Simulation summary

Compound; Space group; System; Theory; Remark; Result; measured
Ti3HfO8; Immm, No. 71; -; DFT (PBE); -; V/N 11.2 A^3/atom; -
Sb2SSeTe; R3m, No. 160; -; PET-OMAD-S+D3(BJ) (machine-learned potential); -; "Hill shear modulus 21.73 GPa; Young's modulus E in the Hill approximation 55.13 GPa; C11 68.74 GPa; C12 19.21 GPa; C13 30.92 GPa; C33 57.31 GPa"; -
CuHgAs; P4/nmm, No. 129; -; DFT (PBEsol); -; V/N 17.8 A^3/atom; -
CuY; Pm-3m, No. 221; -; DFT (PBE); -; "C44 36.18 GPa; Poisson's ratio from the Hill-averaged bulk and shear moduli 0.281; longitudinal sound speed in the polycrystalline material 4.405 km s⁻¹; polycrystalline transverse sound velocity 2.433 km s⁻¹; Debye temperature ΘD from the average sound velocity 291.7 K"; "C44 32.3 GPa (300 K, experiment quoted from Morris et al. 2004), Poisson's ratio 0.3 (from measured elastic constants); CuY (Pnma): Debye temperature 260 K (calorimetric, calorimetry 2-80 K)"
ZnHgPI; Pmm2, No. 25; under biaxial strain of -1% in the (001) plane; DFT (LDA); -; "direction-averaged hole mass mh (harmonic mean) 0.331 m₀; total energy per atom referenced to zero strain 1.300 meV per atom; mean in-plane normal stress in the tension-positive convention -0.793 GPa"; -
CuGaS2; P4/mmm; -; PET-OMat-S (machine-learned potential); -; lowest zone-centre optic mode frequency (negative when imaginary) 51.15 cm-1; -
B20 CoSi; -; under biaxial strain of -1.5% in the (001) plane; HSEsol; -; calculated E_gap 0.00 eV; -
Fe4RuMo10; Amm2, No. 38; -; DFT (PBE); -; largest local magnetic moment (spin contribution) 1.620 μB; -
Sc2Ge3Te6; R3m, No. 160; under biaxial strain of +2% in the (0001) plane; rev-vdW-DF2; -; "density of states N(E) averaged over approximately EF ± 0.4 eV 0.267 states/eV per atom; total energy per atom referenced to zero strain 5.343 meV per atom; mean in-plane normal stress in the tension-positive convention 1.463 GPa"; -
PbBaSO6; F-43m, No. 216; -; DFT (PBEsol); -; ΔEf -1.15 eV atom⁻¹; -
Ga4InP2Sb3; R3m, No. 160; -; PET-OMat-S (machine-learned potential); -; bulk modulus K 51 GPa; -
W2SeTe3; P-3m1; P-3m1 order with 20% unlike pairs; PET-OMat-S+D3(BJ) (machine-learned potential); -; ΔEf -0.18 eV atom⁻¹; -
ZrMgN2; Ima2, No. 46; -; PET-MAD-S 1.6 (machine-learned potential); -; ΔEf -1.09 eV atom⁻¹; -
cristobalite-type BPO4; I-4; -0.5% uniaxial strain along [110]; DFT (PBE); doubtful; direction-averaged hole mass mh (harmonic mean) 3.845 m₀; -
SnAuMgLi; F-43m, No. 216; -; DFT (r2SCAN); -; ΔEf -0.42 eV atom⁻¹; -
GaTlSeTe; Pm, No. 6; -; DFT (PBEsol); doubtful: the gap is so narrow that the bands may be inverted; direction-averaged hole mass mh (harmonic mean) 0.440 m₀; -